Computed values

- RhW4 in I4/m: HSE06 E_f 0.18 eV/atom
- YCuMnGe2 in I-4m2, +0.75% uniaxial strain along [110]: r²SCAN (remark: without LO-TO splitting) highest optical phonon frequency at Γ 260 cm^-1
- LaCaNaCl6 in P3: HISS calculated bandgap 6.78 eV
- Al3Ga3P4Sb2 in Pmm2: r²SCAN E_f -0.46 eV/atom
- BeLi2Si in F-43m: SCAN calculated bandgap 0.54 eV
- MgCd2Zn3Te6 in Pmm2: r²SCAN (remark: without LO-TO splitting) highest optical phonon frequency at Γ 289 cm^-1
- lead selenide in F-43m: PBEsol mean atomic volume 39.1 Å^3/atom; vs experiment: PbSe (Fm-3m): volume 28.71 Å³/atom (diffraction)
- InScS3 in P2_1/m: LDA (remark: without LO-TO splitting) highest optical phonon frequency at Γ 389 cm^-1
- Al2Ti6O in Fm-3m: HSE06 E_f -0.90 eV/atom
- Co2TaB2 in I4/mmm, -2.25% biaxial strain in the (110) plane, other dimensions held: PBEsol calculated bandgap 0.00 eV
- Sn2Cu2Ca in C2/m: r2SCAN+SOC calculated bandgap 0.00 eV
- AgMgNaF6 in P312, on the lattice of NaMgCuF6: PBEsol (remark: doubtful: the cells may be in different spin or electronic states, so their differences needn't come from the stated change; without LO-TO splitting) highest optical phonon frequency at Γ 479 cm^-1
- VTa3Ti2C4 in C2: r²SCAN mean Ta–neighbor distance (4 nearest neighbors) 2.154 angstrom, mean V–neighbor distance (4 nearest neighbors) 2.066 angstrom
- Zn2BeS3 in Imm2: PET-MAD-S 1.6 (machine-learned potential) compression modulus 81 GPa
- MnRh2Al3 in P4/mmm, +1% biaxial strain in the (110) plane: HSE06 DOS within ~0.2 eV of EF 0.232 states/eV per atom, spin polarisation in the vicinity of the Fermi level -34.46 %, largest single-site spin moment (m_max) 3.718 μ_B, E_strained − E_unstrained 2.417 meV atom⁻¹, ⟨σ∥⟩ (tension positive) 2.578 GPa
- ordered Mg0.8Zn0.2O in I4/m: HSE06 mean atomic volume 9.4 Å^3/atom